Zr3Pd4P3 (Pnma): calculated and measured properties

Volume
- expt.: 15.64 Å³/atom (295 K, diffraction)
- calculated, DFT-r2SCAN: 15.81 Å³/atom